Computed values

Calculations on Ge2CO6 [C222] with PBE yield a calculated band-gap energy of 3.21 eV.

Calculations on LaNiBN [P4/nmm] with PBE yield a calculated band-gap energy of 0.00 eV. When it is measured, the band gap is 0 eV (a metal, no gap).

With r²SCAN+rVV10, we obtain for boron phosphide [P-6m2] a calculated band-gap energy of 0.83 eV. Experiment gives BP (F-43m) a band gap of 2.0 eV (300 K).

Calculations on Ge4SSe2Te [Pm] (+4.5% uniaxial strain along [001], other dimensions held) with PBEsol yield a calculated band-gap energy of 0.51 eV.

With r2SCAN, we obtain for manganese ditelluride [Fd-3m] a calculated band-gap energy of 0.00 eV.

With PBEsol, we obtain for a sheet of SnS a calculated band-gap energy of 1.29 eV.

Calculations on ZnCdSSe [R3m] with r²SCAN+rVV10 yield a calculated band-gap energy of 1.24 eV. When Cd0.5Zn0.5S0.5Se0.5 (wurtzite, P63mc) is measured, the band gap is 2.45 eV (film, 300 K, optical transmission).

Calculations on InAu2 [P6_3/mmc] with PBEsol yield a calculated band-gap energy of 0.00 eV.

Calculations on potassium yttrium tetrafluoride [R-3m] (uniaxial strain ε = -2.4% along [11-20]) with PBE yield a calculated band-gap energy of 7.45 eV.

Calculations on K2PbBr6 [P4/mnc] with PBE yield a calculated band-gap energy of 0.67 eV.

With HSE06, we obtain for wurtzite InN [P63mc] a calculated band-gap energy of 0.56 eV. Experimentally, it has a band gap of 0.7 eV (wurtzite, 298 K, approximate).

With HSE06@PBE, we obtain for SnHfSr2O6 [P4/m] a calculated band-gap energy of 5.36 eV.

Calculations on copper [Cmcm] with r2SCAN yield a calculated band-gap energy of 0.00 eV. When Cu (phase not stated) is measured, the band gap is 0 eV (a metal, no gap).

With HSE06, we obtain for Ti3HfO8 [C222] a calculated band-gap energy of 3.83 eV.

Calculations on CoCu2SiS4 [I-42m] (biaxially strained by +1.6% in the (001) plane) with HSEsol yield a calculated band-gap energy of 1.89 eV.

With PBEsol, we obtain for cubic strontium ferromolybdate (at 2 GPa) a calculated band-gap energy of 0.00 eV. In experiments on Sr2FeMoO6 (double perovskite, P4/mmm) at ambient pressure, the band gap is 0 eV (metallic, no gap).